When a Pnna BiNbO<sub>4</sub>(010)/Cmc2<sub>1</sub> Ge<sub>2</sub>ON<sub>2</sub>(110) stack is calculated with r2SCAN+rVV10 with HSE06 band edges (remark: this method missed its lab check), the barrier height for electrons going from the substrate to the film is -0.31 eV. When interstitial O in In2Si2O7 (space group C2/m) is calculated with HSE, the (+1/+2) thermodynamic transition level above the valence band edge is 1.37 eV and the (+1/+2) thermodynamic transition level below the conduction band edge is 3.34 eV. When tetragonal ZnMnZr<sub>2</sub> (space group P4/mmm, #123) is calculated with r²SCAN, the Neel temperature is 877 K, the T<sub>MF</sub> is 1390 K, the paramagnetic Curie–Weiss temperature is 1320 K and the energy width of the spin-wave spectrum is 599 meV. We ran HSE on an O vacancy (V<sub>O</sub>) in melt-quenched amorphous Nb<sub>28.57</sub>O<sub>71.43</sub> (mean value for the sites sampled) (remark: this method failed its lab check; a learned potential made the glass; only 1 of 6 sites gave a value) and found that its effective Hubbard U in charge state 0 is 0.40 eV. We ran HSE06 with spin–orbit coupling on holes in CaGe2 (space group P63mc) and found that its max. power factor/τ (T = 900 K) is 3.1 ×10¹⁰ W/(m K² s). When CdPd3O4 (space group Pm-3n) is calculated with HSE06 with spin–orbit coupling, the intrinsic carrier concentration at 300 K is 6.6e+16 cm^-3, the intrinsic carrier concentration at 600 K is 3.9e+18 cm^-3 and the intrinsic carrier concentration at 900 K is 2.1e+19 cm^-3. When P42/mmc PtS(100) on R3m Sb2TeSe2(0001) is calculated with r2SCAN+rVV10 with HSE06 band edges (remark: this method missed its lab check), the barrier height for holes going from the film to the substrate is 0.22 eV. We ran r2SCAN with spin–orbit coupling on NiIr3 (space group Pmmm) and found that its orbital contribution to the Ni magnetic moment with spins oriented along the c axis is 0.013 Bohr magnetons and its orbital contribution to the Ni magnetic moment with spins oriented along the a axis is -0.013 Bohr magnetons. We ran r2SCAN with HSE06 band edges on Al substituting for Zr (Al<sub>Zr</sub>) in cubic perovskite ZrBaO<sub>3</sub> (under the most favorable growth conditions for the defect) and found that its defect formation energy E^f for a mid-gap Fermi level is 0.42 eV. When TiNiRhPd (space group Pmmm) is calculated with r2SCAN with spin–orbit coupling, the magnetocrystalline anisotropy constant is 0.16 MJ/m³ and the magnetic anisotropy energy (MAE) is 0.054 meV per magnetic atom. When Ni2IrZn8 (space group C2/m) is calculated with r²SCAN, the Ir-site V<sub>zz</sub> is -10.5 ×10²¹ V/m² and the asymmetry parameter of the electric field gradient at Ir is 0.16. When Y5Ge3 on AlGaN2(000-1) is calculated with r2SCAN with HSE06 band edges (remark: this method failed its lab check), the E<sub>c</sub> − E<sub>F</sub> at the interface is 2.53 eV and the E<sub>F</sub> − E<sub>v</sub> at the interface is 1.65 eV. We ran r²SCAN on KLi2Au2As2 (space group R-3m) and found that its asymmetry parameter of the electric field gradient at Au is 0.00, its magnitude of e²qQ/h at the Au site is 331 MHz and its highest NQR transition frequency for Au is 165 MHz. We ran r²SCAN on rhombohedral Au<sub>3</sub>Pt<sub>2</sub> (space group R-3m, #166) and found that its Pt-site V<sub>zz</sub> is -6.54 ×10²¹ V/m² and its asymmetry parameter of the electric field gradient at Pt is 0.00. We ran r2SCAN with spin–orbit coupling on L10 CoPt (space group P4/mmm) and found that its orbital contribution to the Pt magnetic moment with spins oriented along the c axis is 0.081 Bohr magnetons and its orbital contribution to the Co magnetic moment with spins oriented along the a axis is 0.082 Bohr magnetons. In experiments on FeCuO2 (R-3m), the optical gap is 1.47 eV (at an unstated temperature). When delafossite FeCuO<sub>2</sub> (space group R-3m, #166) is calculated with r2SCAN0, the calculated VBM–CBM gap is 2.98 eV. When In(101) on top of LiCl(001) (rock salt structure) is calculated with r2SCAN+rVV10, the equilibrium interfacial distance d<sub>0</sub> is 3.52 Å. When CuAuBr4 (space group C2/c) is calculated with r2SCAN+rVV10, the Au-site V<sub>zz</sub> is -3.72 ×10²¹ V/m² and the asymmetry parameter of the electric field gradient at Au is 0.91. When monoclinic PtYSi<sub>3</sub> (space group P2/m, #10) is calculated with r²SCAN, the Pt-site V<sub>zz</sub> is -12.3 ×10²¹ V/m² and the asymmetry parameter of the electric field gradient at Pt is 0.08. When triclinic Ir<sub>2</sub>Ni<sub>6</sub>Mn (space group P-1, #2) is calculated with r²SCAN, the Ir-site V<sub>zz</sub> is -3.37 ×10²¹ V/m² and the asymmetry parameter of the electric field gradient at Ir is 0.84. When triclinic NbLi<sub>2</sub>O<sub>3</sub> (space group P-1, #2) is calculated with r²SCAN, the elastic tensor component C<sub>44</sub> is 92.7 GPa, the elastic tensor component C<sub>55</sub> is 109 GPa, the elastic tensor component C<sub>66</sub> is 85.5 GPa, the elastic tensor component C<sub>14</sub> is 8.1 GPa, the elastic tensor component C<sub>15</sub> is -19.4 GPa and the elastic tensor component C<sub>16</sub> is 21.0 GPa. We ran r2SCAN+rVV10 shifted to the HSE06 gap on orthorhombic VCs<sub>2</sub>As<sub>2</sub> (space group Ibam, #72) and found that its direct-transition absorption coefficient α(589 nm) is 7.8 per μm. We ran r²SCAN on the 197Au Mössbauer spectrum of Ho3AuO6 (space group P-1) and found that its ΔE<sub>Q</sub>(Au) is 1.38 mm/s, its Au-site V<sub>zz</sub> is 12.3 ×10²¹ V/m² and its asymmetry parameter of the electric field gradient at Au is 0.57. We ran r²SCAN on rhombohedral FrPoF6 (space group R-3m, #166) and found that its effective hole mass parallel to the ab plane is 21 mₑ and its hole effective mass along the c axis is 21 mₑ.